{"formula": "hexagonal BaSi₂", "sg": "P6/mmm", "case": "(112̄0) facet, 12.3 Å film", "xc": "GGA-PBEsol", "work function [eV]": 3.09}
{"formula": "rhombohedral MnAsO₃", "sg": "R3m", "case": "(112̄0) facet, 5.5 Å film", "xc": "GGA-PBEsol", "remark": "doubtful", "work function [eV]": 5.99}
{"formula": "Sb", "case": "(112̄0)-cut slab, about 11 Å thick, with Ge for the outermost Sb", "xc": "GGA-PBE", "work function [eV]": 4.25}
{"formula": "4H-Ag", "case": "(0001) facet, 4.7 Å film", "measured": "Ag (Fm-3m): work function 4.26 eV (flagged relatively uncertain, photoemission)", "xc": "PBE+rVV10L", "work function [eV]": 4.65}
{"formula": "trigonal Al₂InSrSb", "sg": "P3m1", "case": "(112̄0) facet, 9.0 Å film", "xc": "GGA-PBEsol", "work function [eV]": 3.30}
{"formula": "orthorhombic Ni₂Fe₃", "sg": "Immm", "case": "(0 0 1) facet, 6.7 Å film", "xc": "vdW-DF-cx", "work function [eV]": 3.99}
{"formula": "monoclinic NiPdGe₂", "sg": "P2₁/m", "case": "(0 1 0) facet, 3.5 Å film", "xc": "GGA-PBE", "work function [eV]": 4.73}
{"formula": "4H-Au", "sg": "P6₃/mmc", "case": "(0001) facet, 7.2 Å film", "measured": "Au (Fm-3m): work function 5.32 eV", "xc": "GGA-PBE", "work function [eV]": 5.30}
{"formula": "Sr", "case": "(101̄0)-cut slab, about 11 Å thick", "xc": "GGA-PBEsol", "work function [eV]": 2.57}
{"formula": "TiNiSi2", "sg": "Pmn21", "case": "(100) surface, 5.7 Å film", "xc": "LDA", "work function [eV]": 4.67}
{"formula": "hexagonal NbSe₂", "sg": "P6₃/mmc", "case": "two-dimensional (2D) nanosheet, 1 layer", "measured": "NbSe2 (P63/mmc): work function 5.9 eV", "xc": "LDA", "work function [eV]": 5.78}
{"formula": "orthorhombic MgLiN", "case": "(0 0 1) facet, 5.0 Å film", "xc": "GGA-PBEsol", "work function [eV]": 2.72}
{"formula": "C49 TiSi2", "sg": "Cmcm", "case": "(001) surface, 5.3 Å film", "measured": "TiSi2 (Fddd): work function 3.95 eV", "xc": "r²SCAN", "work function [eV]": 4.48}
{"formula": "YCBr", "case": "substitutional N impurity at the C site (N_C) in a sheet, 25% N", "xc": "PBE+SOC", "remark": "doubtful", "work function [eV]": 4.37}
{"formula": "Pd3PtTe4", "case": "(10-10) film, about 7 Å thick, with S for the outermost Te", "xc": "LDA", "work function [eV]": 5.67}
{"formula": "Td-WTe₂", "case": "two-dimensional (2D) nanosheet, 2 layers", "measured": "WTe2 (Pmn21): work function 4.9 eV ((001) face, laser ARPES)", "xc": "rev-vdW-DF2", "work function [eV]": 4.44}
{"formula": "alpha-Ta", "case": "(0 0 1) facet, 16.4 Å film", "measured": "work function 4.15 eV (single crystal, (001) face)", "xc": "GGA-PBE", "work function [eV]": 3.84}
{"formula": "corundum V₂O₃", "case": "(0001) facet, 7.1 Å film", "measured": "V2O3 (R-3c): work function 4.9 eV (average for clean surface)", "xc": "GGA-PBEsol", "remark": "doubtful", "work function [eV]": 3.51}
{"formula": "β-FeB", "sg": "Pnma", "case": "(001) surface, 4.0 Å film", "measured": "FeB (Pnma): work function 3.6 eV", "xc": "GGA-PBE", "work function [eV]": 4.74}
{"formula": "WGeSi", "sg": "I4mm", "case": "(110) surface, 7.0 Å film", "xc": "GGA-PBE", "work function [eV]": 4.32}
{"formula": "orthorhombic Ga₂TaScAs₂", "sg": "F222", "case": "(1 1 0) facet, 4.4 Å film", "xc": "GGA-PBEsol", "work function [eV]": 4.19}
{"formula": "rhombohedral PdCo", "sg": "R3̄m", "case": "(112̄0) facet, 6.7 Å film", "xc": "LDA", "work function [eV]": 4.58}
{"formula": "monoclinic CuCo", "sg": "C2/m", "case": "(1 0 0) facet, 12.3 Å film", "xc": "GGA-PBE", "work function [eV]": 4.85}
{"formula": "fluorite-type CoSi₂", "sg": "Fm3̄m", "case": "(1 1 1) facet, 15.5 Å film", "measured": "CoSi2 (Fm-3m): work function 4.4 eV (approximate mid-value of reported values)", "xc": "LDA", "work function [eV]": 5.27}